- GaN, +3% biaxial strain in the (11-20) plane: LAK lowest zone-centre optic mode frequency (negative when imaginary) 183.6 cm⁻¹
- CsNiCl3-type CsCdBr₃, +1.8% shear strain between [11-20] and [1-100]: PBEsol lowest zone-centre optic mode frequency (negative when imaginary) 20.94 cm⁻¹, average high-frequency dielectric constant 3.569, long-wavelength index of refraction (isotropic average) 1.889 [experiment: unstrained CsCdBr3 (P63/mmc): refractive index 1.76 (at 1000 nm, quoted in a review table)]
- GaAl₂PAs₂ (I4̄m2), +1% biaxial strain in the (001) plane: r2SCAN lowest zone-centre optic mode frequency (negative when imaginary) 100.5 cm⁻¹
- SnSiGe2O8 (P2/m), +1.12% shear strain between [001] and [010]: PBE lowest zone-centre optic mode frequency (negative when imaginary) 140.5 cm⁻¹
- InScNP (P3m1), +2.25% biaxial strain in the (0001) plane: PET-OMAD-S (machine-learned potential) lowest zone-centre optic mode frequency (negative when imaginary) 92.33 cm⁻¹
- Fe₂PdPt (P3m1): EAM (force field) lowest zone-centre optic mode frequency (negative when imaginary) 64.70 cm⁻¹
- ordered Mg₂Si₀.₅Ge₀.₅ (P4/mmm), -3% uniaxial strain along [100]: PBE lowest zone-centre optic mode frequency (negative when imaginary) 139.3 cm⁻¹
- Ni₃Au₂Cd₃ (Pmmm): PET-OMAD-S (machine-learned potential) lowest zone-centre optic mode frequency (negative when imaginary) 60.96 cm⁻¹
- cubic perovskite SrTiO₃, +0.8% uniaxial strain along [111]: PET-OMAD-S (machine-learned potential) lowest zone-centre optic mode frequency (negative when imaginary) -88.51 cm⁻¹
- TiAl (P4/nmm): PBEsol lowest zone-centre optic mode frequency (negative when imaginary) 105.0 cm⁻¹
- InAlAsSb (P4̄m2): PBEsol lowest zone-centre optic mode frequency (negative when imaginary) 39.63 cm⁻¹
- CdZnSeTe (P3m1), -4.5% uniaxial strain along [1-100], other dimensions held: Stillinger-Weber (force field) lowest zone-centre optic mode frequency (negative when imaginary) 68.43 cm⁻¹
- ScGaN2 (P3m1), +4.5% biaxial strain in the (11-20) plane: PBEsol lowest zone-centre optic mode frequency (negative when imaginary) 135.3 cm⁻¹, average high-frequency dielectric constant 6.799, long-wavelength index of refraction (isotropic average) 2.607
- Mg₂MoAs₂F (P6̄m2): PET-MAD-S 1.6 (machine-learned potential) lowest zone-centre optic mode frequency (negative when imaginary) 82.73 cm⁻¹
- TiSiO4 (Cmmm), +0.5% biaxial strain in the (001) plane: rigid-ion Morse (force field) lowest zone-centre optic mode frequency (negative when imaginary) 65.99 cm⁻¹
- Zr₂RhAuSn₂ (R3m): MACE-MPA-0 (machine-learned potential) lowest zone-centre optic mode frequency (negative when imaginary) 68.68 cm⁻¹
- KLaTi2O6 (Amm2): PBEsol (remark: doubtful) lowest zone-centre optic mode frequency (negative when imaginary) 36.72 cm⁻¹
- Cu2Ga2SSe3 (P3m1): PBE+D3(BJ) lowest zone-centre optic mode frequency (negative when imaginary) -32.31 cm⁻¹
- CuAu-I-type GaAs₀.₅Sb₀.₅, +1.2% biaxial strain in the (001) plane: MACE-MPA-0 (machine-learned potential) lowest zone-centre optic mode frequency (negative when imaginary) 65.21 cm⁻¹
- Hg₂ZnS₃ (I4̄m2): Stillinger-Weber (force field) lowest zone-centre optic mode frequency (negative when imaginary) 57.13 cm⁻¹
- In₂Al₃SbAs₄ (Cm): PBE lowest zone-centre optic mode frequency (negative when imaginary) 38.24 cm⁻¹
- ordered Hg₀.₅Zn₀.₅S (R3m), at 6 GPa: Stillinger-Weber (force field) lowest zone-centre optic mode frequency (negative when imaginary) 88.88 cm⁻¹
- Al2Ru (P-3m1), on the lattice of Al2Cu: revPBE lowest zone-centre optic mode frequency (negative when imaginary) 167.4 cm⁻¹
- InGaZnO₄ (R3m), +2.4% biaxial strain in the (0001) plane, other dimensions held: PBEsol lowest zone-centre optic mode frequency (negative when imaginary) 88.21 cm⁻¹
- LaZrNO₂ (Pmma): MACE-MPA-0 (machine-learned potential) lowest zone-centre optic mode frequency (negative when imaginary) -229.4 cm⁻¹
- ZrNbCN (P4/mmm): PET-OMat-S (machine-learned potential) lowest zone-centre optic mode frequency (negative when imaginary) 193.5 cm⁻¹
- ordered Ge₀.₇₅Si₀.₂₅ (C2/m), -2% biaxial strain in the (001) plane: Tersoff (force field) lowest zone-centre optic mode frequency (negative when imaginary) 112.4 cm⁻¹
- CrTaNbC₃ (P3m1): MACE-MPA-0 (machine-learned potential) lowest zone-centre optic mode frequency (negative when imaginary) 97.59 cm⁻¹
- GaAl3N4 (P-43m): LDA lowest zone-centre optic mode frequency (negative when imaginary) 245.7 cm⁻¹
- Al₃P₂As (P3m1): PBEsol+D3(BJ) lowest zone-centre optic mode frequency (negative when imaginary) 72.12 cm⁻¹
- AuBiCl₄ (C2/m): PET-OMat-S+D3(BJ) (machine-learned potential) lowest zone-centre optic mode frequency (negative when imaginary) -142.8 cm⁻¹
- ordered TaSi₁.₅Ge₀.₅ (Amm2): PET-OMAD-S (machine-learned potential) lowest zone-centre optic mode frequency (negative when imaginary) 125.8 cm⁻¹